First-principles data

1. TaCo2Te2 (Pnma): r²SCAN+rVV10 energy above competing phases 58 meV/atom, states at Fermi level 0.42 per eV per atom
2. Cr2B9P13 (R3m): HSE06 energy of formation -0.36 eV per atom
3. Cd3Cs2S4 (Ibam): a fit to the RPA's screening (on r²SCAN's bands) inverse range of the screening 1.22 Å⁻¹
4. ZnHg2MgTe4 (I-42m): r²SCAN+rVV10 net moment 0.00 μB per atom
5. ZnPd2Si (P2_1): r²SCAN net moment 0.00 μB per atom
6. Pd6Ge2Te (P-62c): r²SCAN+rVV10 density 10.58 g/cm³, cohesive energy 4.57 eV/atom, states at Fermi level 0.421 per eV per atom
7. InNi2Nd2 (I4_1/amd), (107) facet, without spin polarization: r²SCAN work function 3.47 eV
8. NiCaAs2 (Cmcm), (101) facet, without spin polarization: r²SCAN work function 4.18 eV
9. Ti5Bi2O4 (I4/mmm): r²SCAN bulk modulus 69 GPa
10. H-type La2Si2O7 (P-1): HSE06 volume 13.5 Å³ per atom [measured: volume 13.17 Å³/atom (diffraction)]
11. ZnMg2N2 (P6_3/mmc): r²SCAN energy of formation -0.66 eV per atom
12. MoLa15O16Se4S8 (Pmm2): r²SCAN density 5.54 g/cm³, energy above competing phases 79 meV/atom, cohesive energy 6.25 eV/atom
13. AuTaTiN (P-3m1): r²SCAN volume 13.9 Å³ per atom
14. ReMg16Sb7N24 (Pm), (100) facet: r²SCAN surface energy 1.41 J/m²
15. MnAl30GeO48 (P1): r²SCAN energy above competing phases 116 meV/atom
16. Mg2NiH4 (C2/c): r²SCAN density 2.77 g/cm³, energy above competing phases -57 meV/atom, cohesive energy 2.79 eV/atom [measured: density 2.72 g/cm³]
17. Ga2CuCa3P3S (R3m): DD-r²SCANH with spin-orbit coupling calculated band gap 0.79 eV
18. Ga8Pd3Y3 (Immm), (001) facet: RPBE (remark: on (001), nearest to Ga and Y) barrier to splitting gaseous H2 in RPBE 0.27 eV, barrier to splitting adsorbed H2 in RPBE 0.35 eV, transition-state energy for splitting H2 in RPBE 0.27 eV
19. Ru3Ba4O10 (Cmce): r²SCAN elongation of the equilibrium shape 1.07, flatness of the equilibrium shape 1.1, share of the equilibrium shape on its main form of face 33 %, mean surface energy of the equilibrium shape 0.86 J/m², formation energy of a 5 nm particle -2.059 eV per atom
20. Sn2Hf5B8 (P-6m2): r²SCAN elongation of the equilibrium shape 1, share of the equilibrium shape on its main form of face 75 %, mean surface energy of the equilibrium shape 0.97 J/m²
21. CoTc2V2Ti (Pmma): r²SCAN (remark: the magnetic order is undecided) largest atomic moment 1.45 μB, magnetisation 0.00 T, size of the spin polarisation at Fermi level 0.00 %, lead of parallel spins over the best other order -4 meV per magnetic atom
22. SnHf3O8 (Cmmm): r²SCAN (remark: without LO-TO splitting) top optical phonon 792 cm⁻¹
23. Pt2RuSb2As2Te2 (Pbca), Vac_Sb× center: r²SCAN+rVV10 change of the net moment by a vacancy 1 μB
24. Bi2Sr4O (P4/nmm): SCAN volume 33.0 Å³ per atom